Simulation summary

PET-OMat-S+D3(BJ) (machine-learned potential) run on tetradymite-type Sb2SeTe2, 2D form, N = 2 layers finished: cleavage energy Ecl = 0.40 J/m2
r²SCAN run on Si3N4, slab cut parallel to the (0001) plane, ~7 Å thick finished: VBM depth below vacuum = 5.93 eV
PBEsol run on Cr2Te3 in R-3, (11-20) surface, 6.8 Å film finished: surface energy γ = 0.64 J/m2
PBEsol run on CoNiAl2 in P21, (001) surface, 9.1 Å film finished: density of states N(E) averaged over approximately EF ± 0.2 eV = 0.626 states/eV per atom
PBE run on Hf2CN(110) surface in P4/mmm, #123, d_slab = 9.2 Å finished: density of states N(E) averaged over approximately EF ± 0.2 eV = 0.188 states/eV per atom
PBE+U run on CdZn2S3 in I-4m2 finished: calculated Eg (direct) = 1.799 eV
LDA run on BiScSb2Se6, substitutional Cd on the Sc site (Cd_Sc) in a sheet, 1/4 substitution (remark: doubtful: it includes the strain energy of another functional's geometry) finished: substitution energy = 3.73 eV
r²SCAN run on Ta2ZrC3 in Pmmn, #59, neutral native C interstitial (C_i), relative to the pure elements, supercell of 24 atoms (remark: doubtful: it includes the strain energy of another functional's geometry) finished: E_f = 4.34 eV
PET-OMat-S (machine-learned potential) run on TaWSe4 in P-6m2, As substituting for Se (next to 3 W), 1 in 16 (remark: doubtful: it includes the strain energy of another functional's geometry) finished: substitution energy = 1.19 eV
HSE06 run on ordered Mg0.25Zn0.75S in P3m1, #156 finished: calculated widest DOS gap near the Fermi level EF = 3.568 eV, calculated ε(lowest unoccupied) − ε(highest occupied) = 3.568 eV; vs expt.: Mg0.25Zn0.75S (alloy, P63mc): band gap = 3.95 eV (film, 300 K, optical transmission)
PET-OMat-S (machine-learned potential) run on ZrCo2Si2 in I4/mmm, #139, neutral missing Co atom (v_Co), relative to the pure elements, supercell of 25 atoms finished: E_f = 1.31 eV
PBEsol run on Al2InGaN3As in Amm2 finished: mixing enthalpy with respect to Amm2 In3GaN3As and Amm2 Al3GaN3As = -63.76 meV/atom
PBEsol run on cubic GeTe in Fm-3m, #225 finished: cell volume per atom = 25.5 Å^3/atom; vs expt.: volume = 26.81 Å³/atom (diffraction)
AM05 run on GaAlIn2P2As2 in Fmm2, #42, substitutional Pb on the Al site (Pb_Al), 1/4 substitution (remark: doubtful: it includes the strain energy of another functional's geometry) finished: substitution energy = 1.79 eV
PET-OMat-S (machine-learned potential) run on Al2In3ScN6 in Cm, #8 finished: formation energy from the elements = -0.68 eV per atom
r²SCAN run on Ta4NbC5 in C2/m, (100) surface, 4.6 Å film finished: workfunction = 4.51 eV
HSE06@PBE run on ordered Mo0.5W0.5S2 in Cm, #8, 2D form, N = 2 layers (remark: doubtful) finished: electron affinity (EA) = 3.69 eV
WC run on Ru5CuAl6 in Cmmm finished: density of states N(E) averaged over approximately EF ± 0.4 eV = 0.489 states/eV per atom
MACE-MPA-0 (machine-learned potential) run on TaPO5 in P4/nmm, #129 finished: cell volume per atom = 12.2 Å^3/atom; vs expt.: TaPO5 (P21/c): volume = 14.08 Å³/atom (diffraction)
PBE run on Ti2HfN3 in P-3m1, #164 finished: cell volume per atom = 10.4 Å^3/atom
PBEsol run on ordered W0.5Mo0.5Si2 in Cmme, #67, neutral missing Si atom (v_Si) (next to 1 Mo, 5 Si and 4 W), calculated in a cell of 36 atoms finished: average nearest-neighbor outward relaxation at the defect site = -0.032 Å, maximum displacement of a host atom from its unrelaxed position = 0.168 Å
PBE run on Ta3Ge2Si4 in C2 finished: lattice parameter a = 4.874 Å, unit-cell edge length b = 8.442 Å, c lattice constant = 6.664 Å
PBE run on In2AlN3 in Cmc21 finished: cell volume per atom = 14.0 Å^3/atom
revPBE run on HfTiW4 in F-43m finished: density of states N(E) averaged over approximately EF ± 0.4 eV = 0.476 states/eV per atom